Calculated properties

| Crystal | Space group | Case | Method | Remark | Result | observed |
|---|---|---|---|---|---|---|
| trigonal CdMn3Se4 | P3m1 | - | MACE-MPA-0 (machine-learned potential) | - | bulk modulus B0 42 GPa | - |
| L10 NiFe | P4/mmm | +0.75% uniaxial strain along [001] | PET-OMat-S (machine-learned potential) | - | atomic volume 11.2 Å³ per atom | unstrained NiFe (P4/mmm): volume 11.49 Å³/atom (diffraction) |
| GeInSbS4 | I-4m2 | - | SevenNet-l3i5 (machine-learned potential) | without LO-TO splitting | highest optical phonon frequency at Γ 259 cm^-1 | - |
| orthorhombic FeTe | Cmcm | - | PBEsol | not the ground state | computed bandgap 0.00 eV | - |
| tetragonal BaAl2PbO6 | P4/mmm | under an applied pressure of 1.5 GPa | AM05 | - | atomic volume 11.2 Å³ per atom | - |
| monoclinic InGa3Al2N6 | Pm | +1% strain applied along the [010] axis | SevenNet-l3i5 (machine-learned potential) | - | atomic volume 12.1 Å³ per atom | - |
| Li7TaO6 | R3 | -0.75% uniaxial strain along [1-100] | PBE | - | harmonic mean of the directional hole effective masses 1.162 m₀ | - |
| rhombohedral ZnAl | R-3m | in the CdAl lattice | r2SCAN | - | average DOS within approximately ±0.2 eV of the Fermi level 0.360 states/eV per atom; mean Fermi velocity ⟨vF⟩ 13.50 10⁵ m/s | - |
| cubic CaMg7Ge4 | P-43m | - | PET-OMAD-S+D3(BJ) (machine-learned potential) | - | atomic volume 21.5 Å³ per atom | - |
| CdLaPd | P-62m | - | r2SCAN | doubtful: it includes the strain energy of another functional's geometry | formation energy from the elements -0.72 eV atom⁻¹ | - |
| trigonal B2AsSb | P3m1 | under biaxial strain of -2.4% in the (0001) plane | r2SCAN+rVV10 | - | E(ε) − E(0) 19.79 meV per atom; mean in-plane normal stress in the tension-positive convention -8.694 GPa | - |
| monoclinic Mg2CdZnO4 | Pm | - | WC | doubtful: it includes the strain energy of another functional's geometry | formation energy from the elements -1.93 eV atom⁻¹ | - |
| monoclinic NaLiSn4As4 | P2/m | +1.6% biaxial strain in (001), no Poisson relaxation | r2SCAN | - | mean nearest-neighbour distance 2.765 angstrom; minimum distance from As to its nearest neighbors 2.700 angstrom; distance from As to its farthest first-shell neighbor 3.056 angstrom | - |
| orthorhombic BaSrTi2O6 | Amm2 | under biaxial strain of -2.4% in the (001) plane | HSE06 | - | computed Eg (direct) 3.761 eV | BaSrTi2O6 (alloy, Pm-3m): smallest direct gap 3.96 eV (film, optical transmittance) |
| cubic perovskite CsPbCl3 | - | - | HSE06@PBE | - | computed Eg (direct) 2.822 eV | - |
| NbNi4 | I4/m | - | PBEsol | - | atomic volume 11.6 Å³ per atom | - |
| trigonal Al3As2Sb | P3m1 | under biaxial strain of -0.5% in the (0001) plane | WC | - | electron effective mass 0.19 m₀ | - |
| HAlO2 | Pmn21 | at 10 GPa | HSE06@PBE | - | computed Eg (direct) 8.230 eV | - |
| trigonal SnSi4C3Ge2 | P3m1 | under an applied pressure of 2.5 GPa | GFN1-xTB (tight binding) | - | average DOS within approximately ±0.2 eV of the Fermi level 0.096 states/eV per atom | - |
| hexagonal GaAs | P6_3/mmc | - | PBE | - | density ρ 6.048 g/cm^3; mean nearest-neighbour distance 2.709 angstrom; lattice parameter a 3.764 angstrom; c 6.471 angstrom; shortest Ga–X distance (X any atom) 2.709 angstrom | GaAs (zincblende, F-43m): density 5.3 g/cm³ (300 K) |
| monoclinic CaNiCl5 | C2/c | - | PBE | - | maximum local spin moment 0.178 μ_B | - |
| orthorhombic PdCuAuSn | Pmm2 | - | PET-OMat-S (machine-learned potential) | - | formation energy from the elements -0.21 eV atom⁻¹ | - |
| orthorhombic HfMoSi | Pnma | strained +3.38% in shear between [100] and [010] | MACE-MPA-0 (machine-learned potential) | - | E(ε) − E(0) 8.076 meV per atom; shear stress 4.609 GPa | - |
| tetragonal Ba2TiSnO6 | P4/mmm | under biaxial strain of -3% in the (110) plane | PBE | - | harmonic mean of the directional hole effective masses 1.134 m₀; mean in-plane normal stress in the tension-positive convention -10.82 GPa | - |
| trigonal ordered Hf0.25Zr0.75Se2 | P-3m1 | - | LDA | - | atomic volume 23.4 Å³ per atom | - |
| beta-Ti | - | - | CHGNet 0.3.0 (machine-learned potential) | - | total energy relative to the hexagonal close-packed (A3) phase 16.01 meV per atom | - |
| tetragonal AuLi2AsTe4 | P-42m | under biaxial strain of -2.4% in the (110) plane | revPBE | - | average DOS within approximately ±0.2 eV of the Fermi level 0.412 states/eV per atom | - |
| monoclinic In3Ga3N4As2 | Cm | under biaxial strain of +2% in the (001) plane | PBEsol | - | distance from Ga to its farthest first-shell neighbor 2.340 angstrom; strain along the (001) plane normal -1.987 % | - |
| hexagonal WN2 | P6_3/mmc | uniaxial [0001] strain of +2.4%, laterally clamped | MS2 | - | computed Eg (direct) 1.649 eV | - |
| tetragonal IrAl2 | P4/mmm | +1.5% strain applied along the [110] axis | revPBE | - | average DOS within approximately ±0.2 eV of the Fermi level 0.317 states/eV per atom; mean Fermi velocity ⟨vF⟩ 8.557 10⁵ m/s | - |
| rock-salt CaO | Fm-3m | at 0.5 GPa | LDA | - | computed Eg (direct) 3.815 eV | CaO (NaCl type, Fm-3m) at ambient pressure: smallest direct gap 6.88 eV (single crystal, 2 K, direct gap at X point) |
| orthorhombic ordered Ti0.5Zr0.5O2 | Cmmm | - | SevenNet-0 (machine-learned potential) | - | lowest q = 0 optical phonon frequency ν_opt (minus sign if imaginary) -158.7 cm^-1 | - |